First-principles data

r²SCAN+U run on ferberite (ferrous tungstate) (P2/c) finished: largest site-resolved magnetic moment = 3.45 μ_B, net magnetization = 0.00 T; vs measured: ordered moment 4.75 μB (for Fe, 30 K, neutron powder diffraction)
r²SCAN+U run on MnCr2O5 (manganese chromium oxide) (Cc) finished: largest site-resolved magnetic moment = 2.64 μ_B, net magnetization = 0.00 T, FM stabilisation energy against the most favourable competing order = -18 meV per magnetic atom
r²SCAN run on NaSc2Ti2O4 (P-3m1) (remark: the magnetic order is undecided) finished: largest site-resolved magnetic moment = 0.13 μ_B, net magnetization = 0.05 T, absolute value of the spin polarization at EF = 18 %, FM stabilisation energy against the most favourable competing order = 1.3 meV per magnetic atom
r²SCAN+U run on BaNiF5 (barium nickel fluoride) (P42/mmc) finished: largest site-resolved magnetic moment = 0.90 μ_B, net magnetization = 0.00 T, FM stabilisation energy against the most favourable competing order = -82 meV per magnetic atom
r²SCAN run on cobalt monohydride (P63mc) finished: largest site-resolved magnetic moment = 1.51 μ_B, net magnetization = 1.35 T, absolute value of the spin polarization at EF = 64 %, FM stabilisation energy against the most favourable competing order = 17 meV per magnetic atom; vs measured: CoH (Fm-3m): ordered moment 1.3 μB (powder, for Co)
r²SCAN run on Ca3TlAs (Cmcm) (remark: the magnetic order is undecided) finished: largest site-resolved magnetic moment = 0.19 μ_B, net magnetization = 0.07 T, absolute value of the spin polarization at EF = 43 %, FM stabilisation energy against the most favourable competing order = 0.5 meV per magnetic atom
r²SCAN run on EuCo2P2 (europium cobalt phosphide) (I4/mmm) finished: largest site-resolved magnetic moment = 6.73 μ_B, net magnetization = 1.23 T, absolute value of the spin polarization at EF = 37 %, FM stabilisation energy against the most favourable competing order = 3 meV per magnetic atom
r²SCAN+U run on iron monoxide (C2/c) finished: largest site-resolved magnetic moment = 3.39 μ_B, net magnetization = 0.00 T, FM stabilisation energy against the most favourable competing order = -52 meV per magnetic atom; vs measured: FeO (Fm-3m): ordered moment 4.03 μB (for Fe, for the composition Fe₀.₉₉O, at 8 K, by neutron diffraction, on a powder)
r²SCAN+rVV10 run on K3MnCl5 (potassium manganese chloride) (P63/mcm) finished: largest site-resolved magnetic moment = 4.47 μ_B, net magnetization = 0.00 T, FM stabilisation energy against the most favourable competing order = -8 meV per magnetic atom
r²SCAN+U run on LuVO3 perovskite finished: largest site-resolved magnetic moment = 1.52 μ_B, net magnetization = 0.43 T, FM stabilisation energy against the most favourable competing order = 3 meV per magnetic atom; vs measured: ordered moment 1.2 μB (single crystal, for V, single-crystal neutron diffraction and spherical neutron polarimetry)
GGA-PBE run on 12R-Cs2NaFeF6 finished: largest site-resolved magnetic moment = 3.94 μ_B, net magnetization = 0.00 T, FM stabilisation energy against the most favourable competing order = -1 meV per magnetic atom
r²SCAN run on Mn3Ni6Zn4Sb7 (R3) finished: largest site-resolved magnetic moment = 3.93 μ_B, net magnetization = 0.41 T, absolute value of the spin polarization at EF = 12 %, FM stabilisation energy against the most favourable competing order = 46 meV per magnetic atom
GGA-PBE run on Pa3UN6 (protactinium uranium nitride) (P2/m) finished: largest site-resolved magnetic moment = 0.83 μ_B, net magnetization = 0.00 T, absolute value of the spin polarization at EF = 0.0 %, FM stabilisation energy against the most favourable competing order = -18 meV per magnetic atom
r²SCAN+U run on Sr3LaCo2O8 (strontium lanthanum cobalt oxide) (Amm2) finished: largest site-resolved magnetic moment = 2.84 μ_B, net magnetization = 0.00 T, FM stabilisation energy against the most favourable competing order = -2 meV per magnetic atom; vs measured: La0.5Sr1.5CoO4 (alloy, K2NiF4 type, I4/mmm): saturation moment per atom 0.071 μB (0 K)
GGA-PBE run on shandite Co3In2S2 finished: largest site-resolved magnetic moment = 0.14 μ_B, net magnetization = 0.05 T, absolute value of the spin polarization at EF = 37 %, FM stabilisation energy against the most favourable competing order = 1 meV per magnetic atom
r²SCAN run on Na2EuTa2O7 (sodium europium tantalum oxide) (I4/mmm) finished: largest site-resolved magnetic moment = 6.70 μ_B, net magnetization = 0.00 T, absolute value of the spin polarization at EF = 0.0 %, FM stabilisation energy against the most favourable competing order = -5 meV per magnetic atom
r²SCAN+rVV10 run on TiVF6 (titanium vanadium fluoride) (R-3) finished: largest site-resolved magnetic moment = 1.98 μ_B, net magnetization = 0.34 T, FM stabilisation energy against the most favourable competing order = 22 meV per magnetic atom
r²SCAN run on Zr-Fe-Ir-Pt compound ZrFeIr3Pt (I4/mmm) finished: largest site-resolved magnetic moment = 3.18 μ_B, net magnetization = 0.00 T, absolute value of the spin polarization at EF = 0.0 %, FM stabilisation energy against the most favourable competing order = -94 meV per magnetic atom
r²SCAN run on Mn2TiTaO6 (manganese titanium tantalum oxide) (R3) finished: largest site-resolved magnetic moment = 4.08 μ_B, net magnetization = 0.00 T, FM stabilisation energy against the most favourable competing order = -14 meV per magnetic atom
r²SCAN run on Ba2FeSnO6 (barium iron tin oxide) (P4/mmm) (remark: the magnetic order is undecided) finished: largest site-resolved magnetic moment = 3.21 μ_B, net magnetization = 0.00 T, absolute value of the spin polarization at EF = 0.0 %, FM stabilisation energy against the most favourable competing order = -4 meV per magnetic atom
r²SCAN+U run on Fe2Mo2O9 (I4/m) finished: largest site-resolved magnetic moment = 3.69 μ_B, net magnetization = 0.00 T, FM stabilisation energy against the most favourable competing order = -187.1 meV per magnetic atom
r²SCAN+rVV10 run on Ag3CuF6 (silver copper fluoride) (R-3) finished: largest site-resolved magnetic moment = 1.07 μ_B, net magnetization = 0.00 T, FM stabilisation energy against the most favourable competing order = -19.9 meV per magnetic atom
r²SCAN+U+rVV10 run on Pb2MnNbO6 (Cm) finished: largest site-resolved magnetic moment = 3.27 μ_B, net magnetization = 0.00 T, FM stabilisation energy against the most favourable competing order = -8 meV per magnetic atom
GGA-PBE run on CaCo2P2 (calcium cobalt phosphide) (I4/mmm) finished: largest site-resolved magnetic moment = 0.58 μ_B, net magnetization = 0.19 T, absolute value of the spin polarization at EF = 27 %, FM stabilisation energy against the most favourable competing order = 3 meV per magnetic atom; vs measured: ordered moment 0.32 μB (collapsed tetragonal, powder, for Co, neutron diffraction)
r²SCAN run on GdPtGe (P-6m2) (remark: the magnetic order is undecided) finished: largest site-resolved magnetic moment = 7.07 μ_B, net magnetization = 1.38 T, absolute value of the spin polarization at EF = 23 %, FM stabilisation energy against the most favourable competing order = 0.0 meV per magnetic atom
r²SCAN run on CaMnCo3B4 (calcium manganese cobalt boride) (P-1) finished: largest site-resolved magnetic moment = 1.76 μ_B, net magnetization = 0.00 T, absolute value of the spin polarization at EF = 0.0 %, FM stabilisation energy against the most favourable competing order = -26 meV per magnetic atom
r²SCAN run on Eu-Pd-Pt-Au compound Eu2Pd4PtAu (P4/mmm) (remark: the magnetic order is undecided) finished: largest site-resolved magnetic moment = 6.53 μ_B, net magnetization = 0.00 T, absolute value of the spin polarization at EF = 0.0 %, FM stabilisation energy against the most favourable competing order = -3 meV per magnetic atom
r²SCAN run on VCr2Si6 (vanadium chromium silicide) (C222) finished: largest site-resolved magnetic moment = 0.44 μ_B, net magnetization = 0.11 T, absolute value of the spin polarization at EF = 81 %, FM stabilisation energy against the most favourable competing order = 4 meV per magnetic atom
GGA-PBE run on Np-Ru compound NpRu (Pm-3m) finished: largest site-resolved magnetic moment = 3.17 μ_B, net magnetization = 0.95 T, absolute value of the spin polarization at EF = 59 %, FM stabilisation energy against the most favourable competing order = 59 meV per magnetic atom
r²SCAN run on BaRuOsO6 (barium ruthenium osmium oxide) (P312) finished: largest site-resolved magnetic moment = 1.28 μ_B, net magnetization = 0.00 T
r²SCAN+U run on Ba4Fe4O9 (barium iron oxide) (Cmm2) finished: largest site-resolved magnetic moment = 3.90 μ_B, net magnetization = 0.00 T, FM stabilisation energy against the most favourable competing order = -182 meV per magnetic atom
r²SCAN run on Ni-Pt-Au compound Ni4PtAu (P4/mmm) (remark: the magnetic order is undecided) finished: largest site-resolved magnetic moment = 0.89 μ_B, net magnetization = 0.51 T, absolute value of the spin polarization at EF = 60 %, FM stabilisation energy against the most favourable competing order = 0.0 meV per magnetic atom